Simulation summary

When tetragonal Sc2ZrAl5 (100) (space group I4/mmm) (d_slab = 4.1 Å) is calculated with hybrid DFT (HSE06) (remark: doubtful: it includes the strain energy of another functional's geometry), the γ_surf is 1.48 J/m^2.
When Br substituting for O (site 1 of 4) in Sr4Ti3O10 (space group I4/mmm) (10% Br) is calculated with DFT (r2SCAN), the avg. dopant–NN distance (2 neighbors) is 2.583 Å and the relative change in mean atomic volume is 23.79 %.
We ran WC on Cs2NbI6 (space group Fm-3m) and found that its formation energy from the elements is -1.32 eV per atom.
When orthorhombic MgCdS2 (010) (space group Pna2_1) (d_slab = 12.2 Å) is calculated with WC, the CBM depth below vacuum is 3.92 eV.
When a neutral Mg-on-Ag antisite (8-fold site) in Mg2Sc3Ag3 (space group P-1) (32-atom cell) is calculated with WC, the density of states N(E) averaged over approximately E_F ± 0.4 eV is 0.893 states/eV per atom.
We ran DFT (PBEsol) on tetragonal SrCoNiP2 (100) (space group I-4m2) (d_slab = 7.6 Å) and found that its electron work function is 3.91 eV.
We ran r²SCAN+rVV10 on Tl on the In site in cubic HInO2 (space group P2_13) (1 of 8 replaced) and found that its energy of substitution is 2.73 eV.
When Al substituting for Zn in LaIrZn (space group P31m) (1 in 9) is calculated with mBEEF, the density of states N(E) averaged over approximately E_F ± 0.4 eV is 0.497 states/eV per atom.
We ran r²SCAN+rVV10 on tetragonal MgSc3Ni2 (110) (space group P4/mmm) (d_slab = 8.9 Å) and found that its computed band gap is 0.00 eV.
When orthorhombic Ti2Ni2GeSi (space group Pmc2_1) is calculated with SevenNet-l3i5 (machine-learned potential), the formation energy from the elements is -0.79 eV per atom.
We ran PBEsol+DMFT on tetragonal Y2CuCo3Ge4 (space group P-4m2) and found that its long-time d-shell moment in the paramagnet (maximum over sites) is 0.526 μ_B and its max. d-shell μ_inst is 1.483 μ_B.
When a neutral Mg-site vacancy (next to 2 Mg and 6 Pd) in rhombohedral Mg4Pd3 (space group R-3) (28-atom supercell) is calculated with r²SCAN+SOC, the density of states N(E) averaged over approximately E_F ± 0.4 eV is 0.376 states/eV per atom.
We ran DFT (PBEsol) on trigonal BaSr5N3H3 (space group P31m) and found that its mass density is 4.411 g/cm³, its average nearest-neighbor distance is 2.581 Å, its lattice constant a is 6.442 Å, its lattice parameter c is 6.500 Å, its mean separation ⟨d⟩ between barium and its 6 closest neighbors is 2.784 Å and its mean separation ⟨d⟩ between strontium and its 6 closest neighbors is 2.684 Å.
We ran DFT (r2SCAN) on the (11-20) surface of In4N3As (space group P3m1) (3.7 Å film) and found that its CBM depth below vacuum is 3.86 eV.
When rhombohedral PdW15 (space group R-3m) (near pair) is calculated with PET-MAD-S 1.6 (machine-learned potential), the E_int of the pair (< 0 for attraction) is -0.349 eV.
We ran SOGGA on As on the Sn site in tetragonal Pd2CuSn (space group P4/mmm) (1 of 8 replaced) (remark: doubtful: it includes the strain energy of another functional's geometry) and found that its energy of substitution is 1.08 eV.
When a slab model of the (100) surface of Ta2WMo6 (around 12 Å in thickness, indices relative to the ordered structure's axes, outermost Mo exchanged for Co) is calculated with HISS+SOC, the computed band gap is 0.00 eV.
When F on the O site in monoclinic Nb6O (space group C2/m) (1 of 4 replaced) is calculated with DFT (r2SCAN), the energy of substitution is 2.15 eV.
We ran DFT (PBEsol) on tetragonal NiSbO4 (space group I4_1md) and found that its net magnetization is 0.17 μB per atom.
When Cd on the Ga site in tetragonal SrMgZnGa2 (space group I-4m2) (1 of 10 replaced) is calculated with GAM (remark: doubtful: it includes the strain energy of another functional's geometry), the energy of substitution is 0.56 eV.
We ran r²SCAN+rVV10 on Co on the Fe site in monoclinic Fe3Ge2 (space group C2/m) (1 of 18 replaced) and found that its density of states N(E) averaged over approximately E_F ± 0.4 eV is 0.486 states/eV per atom, its spin polarization P close to the Fermi level is -12.51 %, its total spin moment m_s of the cell is 39.89 μ_B and its largest atomic spin magnetic moment is 2.537 μ_B.
We ran hybrid DFT (HSE06) on tetragonal Co2PdAl3 (110) (space group P4/mmm) (d_slab = 5.9 Å) (remark: doubtful: it includes the strain energy of another functional's geometry) and found that its γ_surf is 1.50 J/m^2.
We ran DFT (LDA) on tetragonal Ca5Mg4Y (110) (space group P4/mmm) (d_slab = 8.2 Å) and found that its electron work function is 2.17 eV.
When La5Pb3Se (space group P63/mcm) is calculated with TASK, the density of states N(E) averaged over approximately E_F ± 0.4 eV is 0.545 states/eV per atom.
We ran HSE12s on tetragonal Ti2CrIr (space group P4/mmm) and found that its density of states N(E) averaged over approximately E_F ± 0.4 eV is 0.566 states/eV per atom.
When tetragonal Ba2MgF6 (100) (space group I4/mmm) (d_slab = 8.0 Å) is calculated with hybrid DFT (HSE06), the computed band gap is 7.62 eV.
We ran r²SCAN+D3(BJ) on PtTe (space group R-3m) and found that its average volume per atom is 22.8 Å3/atom. As measured, PtTe (R-3m) has a volume of 22.65 Å³/atom (diffraction).
When P on the S site (site 3 of 3) in monoclinic TiSnS2Se2 (space group Cm) (1 of 12 replaced) is calculated with r²SCAN+SOC (remark: doubtful: it includes the strain energy of another functional's geometry), the energy of substitution is 1.72 eV.
We ran hybrid DFT (HSE06) on monoclinic Cu2HgSnSe2Te2 (space group C2) and found that its formation energy from the elements is -0.33 eV per atom.
We ran AM05 on a slab model of the (100) surface of Nb2Au (approximately 8 Å thick, with W on the outermost Nb sites) and found that its electron work function is 3.75 eV.
When a neutral Ti vacancy in Ti4MnSe8 (space group I-4m2) (26-atom cell) is calculated with DFT (r2SCAN), the density of states N(E) averaged over approximately E_F ± 0.4 eV is 0.213 states/eV per atom, the spin polarization P close to the Fermi level is 42.52 %, the total spin moment m_s of the cell is 9.993 μ_B and the largest atomic spin magnetic moment is 4.279 μ_B.
We ran DFT (PBEsol) on tetragonal NbW (space group P4/nmm) and found that its density of states N(E) averaged over approximately E_F ± 0.2 eV is 0.577 states/eV per atom and its Fermi-surface average of v_F is 7.485 10⁵ m/s.